With r2SCAN+D3(BJ), we obtain for Ti2CS2 (space group I4/mmm, no. 139) a cell volume per atom of 17.5 Å³ per atom. With DFT (LDA), we obtain for ZnHgNCl (space group P3m1, no. 156) a cell volume per atom of 19.5 Å³ per atom. With DFT-PBEsol, we obtain for CdNaHBr2 (space group Pmmm, no. 47) a cell volume per atom of 22.1 Å³ per atom. Calculations on face-centered cubic gold with DFT-PBEsol yield a cell volume per atom of 17.0 Å³ per atom. Experiment gives it a volume of 16.96 Å³/atom (diffraction). Calculations on Zr7P4O8 (space group P-1, no. 2) (under uniaxial strain of +0.5% in the [010] direction) with DFT-PBEsol yield a cell volume per atom of 15.8 Å³ per atom. Calculations on SnHgN2 (space group R3m, no. 160) (under uniaxial strain of -1.2% in the [11-20] direction) with revPBE yield a cell volume per atom of 17.6 Å³ per atom. With DFT-PBE, we obtain for MoTaN2 (space group P-6m2, no. 187) (P = 4 GPa) a cell volume per atom of 10.3 Å³ per atom. Calculations on ordered Mg0.6Zn0.4O (space group C2/m, no. 12) ((001) biaxial strain, ε = -1.6%) with DFT-PBE yield a cell volume per atom of 9.6 Å³ per atom. Calculations on NiCo2Mo2Si4 (space group P3m1, no. 156) ((0001) biaxial strain, ε = -1.5%) with PET-MAD-S 1.6 (machine-learned potential) yield a cell volume per atom of 13.3 Å³ per atom. Calculations on ZrMoTe4 (space group P-6m2) (+3% biaxial strain in the (0001) plane) with DFT (LDA) yield a cell volume per atom of 27.8 Å³ per atom. Calculations on Au2Ba3 (space group R-3, no. 148) with CHGNet 0.3.0 (machine-learned potential) yield a cell volume per atom of 39.4 Å³ per atom. Calculations on ordered Mg0.75Zn0.25S (space group P4/mmm, no. 123) (P = 6 GPa) with DFT-PBE yield a cell volume per atom of 16.6 Å³ per atom. Calculations on Pt2PdNiSi4 (space group Pm) with DFT (LDA) yield a cell volume per atom of 13.9 Å³ per atom. With DFT-PBEsol, we obtain for HfZn2SiO6 (space group R3, no. 146) (P = 4 GPa) a cell volume per atom of 9.8 Å³ per atom. With DFT-PBE, we obtain for VBi2AsO8 (space group I-4, no. 82) ((110) biaxial strain, ε = -0.8%) a cell volume per atom of 13.0 Å³ per atom. Calculations on Co (cobalt metal) (space group Fm-3m, no. 225) (under uniaxial strain of -0.75% in the [111] direction) with MACE-MPA-0 (machine-learned potential) yield a cell volume per atom of 10.9 Å³ per atom. As measured, unstrained Co (Fm-3m) has a volume of 11.13 Å³/atom (diffraction). Calculations on Fe5Co4Ni (space group P4/mmm) with EAM (force field) yield a cell volume per atom of 11.4 Å³ per atom. Calculations on Zn2MgO3 (space group P3m1, no. 156) ((0001) biaxial strain, ε = +1.5%) with PET-OMAD-S (machine-learned potential) yield a cell volume per atom of 12.0 Å³ per atom. Calculations on Bi2SnSr (space group I4/mmm, no. 139) (under uniaxial strain of -1.6% in the [110] direction) with PET-OMAD-S (machine-learned potential) yield a cell volume per atom of 29.9 Å³ per atom. Calculations on Hf5SiN8 (space group I-4) with DFT-PBEsol yield a cell volume per atom of 12.7 Å³ per atom. Calculations on ordered TiSi0.75Ge0.25 (space group P2/m, no. 10) ((001) biaxial strain, ε = -0.5%) with PET-OMat-S (machine-learned potential) yield a cell volume per atom of 15.0 Å³ per atom. With DFT-r2SCAN, we obtain for Cd3HgS2Se2 (space group P3m1, no. 156) a cell volume per atom of 27.3 Å³ per atom. With DFT-r2SCAN, we obtain for Li2AgIn (space group Fm-3m) a cell volume per atom of 16.9 Å³ per atom. When Li2AgIn (F-43m) is measured, the volume is 17.74 Å³/atom (diffraction). Calculations on rutile molybdenum(IV) oxide (space group P4_2/mnm, no. 136) (under uniaxial strain of +2.4% in the [001] direction) with DFT-PBE yield a cell volume per atom of 11.7 Å³ per atom. Measurements on unstrained MoO2 (P42/mnm) find a volume of 11.02 Å³/atom (diffraction). With DFT (LDA), we obtain for CdHgSTe (space group R3m, no. 160) ((10-10) biaxial strain, ε = -0.75%) a cell volume per atom of 28.6 Å³ per atom. With PET-MAD-S 1.6 (machine-learned potential), we obtain for GaPb (space group Pm-3m, no. 221) a cell volume per atom of 25.4 Å³ per atom. Calculations on Ni3S2 (trinickel disulphide) (space group R32, no. 155) (under uniaxial strain of -2.4% in the [11-20] direction) with PET-OMAD-S (machine-learned potential) yield a cell volume per atom of 12.7 Å³ per atom. Measurements on unstrained Ni3S2 (R32) find a volume of 13.50 Å³/atom (diffraction). With DFT (LDA), we obtain for ZrCl4 (space group P2/c) (-2.4% uniaxial strain along [100]) a cell volume per atom of 24.6 Å³ per atom. Experimentally, unstrained ZrCl4 (P2/c) has a volume of 27.82 Å³/atom (diffraction). Calculations on Ti3Ir3GeSi2 (space group P-62m) with AM05 yield a cell volume per atom of 14.5 Å³ per atom. Calculations on Ru3SiGe4 (space group P3m1, no. 156) ((0001) biaxial strain, ε = -0.75%) with PET-OMat-S (machine-learned potential) yield a cell volume per atom of 18.0 Å³ per atom. With PET-OMat-S (machine-learned potential), we obtain for baddeleyite-type titanium(IV) oxide (space group P2_1/c, no. 14) a cell volume per atom of 10.0 Å³ per atom. In experiments on it, the volume is 8.68 Å³/atom (diffraction). With SevenNet-l3i5 (machine-learned potential), we obtain for Al2YScO6 (space group P4/mmm, no. 123) a cell volume per atom of 10.0 Å³ per atom.